Simulation summary

Within r²SCAN+rVV10, C16H16BrNO3 in P-1 is found to have a volume of 9.6 Å³/atom.
TiV<sub>4</sub>Mo<sub>5</sub> in P4/mmm was studied in r2SCAN meta-GGA, where its volume equals 14.6 Å³/atom.
NaVCl3 in C2/c was studied in r²SCAN+U, where its volume equals 23.1 Å³/atom.
Er<sub>2</sub>GeI<sub>2</sub> in P-3m1 was studied in r²SCAN+rVV10, where its volume equals 31.6 Å³/atom.
HfCoIn in Cmcm was studied in r2SCAN meta-GGA, where its volume equals 18.3 Å³/atom.
Ba<sub>2</sub>Ni<sub>5</sub>Ge<sub>4</sub> in C2/m was studied in r2SCAN meta-GGA, where its volume equals 19.1 Å³/atom.
TeS in P2<sub>1</sub>2<sub>1</sub>2<sub>1</sub> was studied in r²SCAN+rVV10, where its volume equals 32.3 Å³/atom.
CaAsSe<sub>3</sub> in P1 was studied in r²SCAN+rVV10, where its volume equals 26.3 Å³/atom.
NiC2N2H4S4 in P21/c was studied in r²SCAN+rVV10, where its volume equals 14.1 Å³/atom. In the lab, it shows a volume of 14.79 Å³/atom (diffraction).
Within r2SCAN meta-GGA, Sc<sub>8</sub>CuC<sub>4</sub> in I4/m is found to have a volume of 16.8 Å³/atom.
SrPdPtIn<sub>2</sub> in P4/nmm was studied in r2SCAN meta-GGA, where its volume equals 23.4 Å³/atom.
CaCdMnF<sub>6</sub> in P4<sub>2</sub>nm was studied in r²SCAN+U, where its volume equals 14.7 Å³/atom.
LiPtBi<sub>2</sub> in P-3m1 was studied in r2SCAN meta-GGA, where its volume equals 23.3 Å³/atom.
Ag6CuCl8 in P-1 was studied in r²SCAN+U+rVV10, where its volume equals 23.0 Å³/atom.
La<sub>8</sub>Ru<sub>3</sub>Rh<sub>2</sub> in C2/m was studied in r2SCAN meta-GGA, where its volume equals 29.9 Å³/atom.
Within r2SCAN meta-GGA, HfNb2N in P4/nmm is found to have a volume of 15.1 Å³/atom.
Cs2MgFe(CN)6 in Fm-3m was studied in r2SCAN meta-GGA, where its volume equals 17.5 Å³/atom.
Within r²SCAN+U, MgZnMnSiO<sub>6</sub> in Cmce is found to have a volume of 10.6 Å³/atom.
Within r²SCAN+rVV10, Na<sub>2</sub>SmBiSe<sub>4</sub> in P2/m is found to have a volume of 26.3 Å³/atom.
Within r2SCAN meta-GGA, ScAgIn<sub>2</sub> in P4/mmm is found to have a volume of 21.0 Å³/atom.
Within r2SCAN meta-GGA, HfFeAl<sub>5</sub> in P4/mmm is found to have a volume of 16.0 Å³/atom.
Within r²SCAN+rVV10, In<sub>4</sub>SnBr<sub>6</sub> in P4/mnc is found to have a volume of 31.5 Å³/atom.
Within r2SCAN meta-GGA, Fe<sub>6</sub>Zn<sub>2</sub>Ga in C2/m is found to have a volume of 12.4 Å³/atom.
Within r2SCAN meta-GGA, Fe<sub>2</sub>Al in Cmcm is found to have a volume of 12.4 Å³/atom.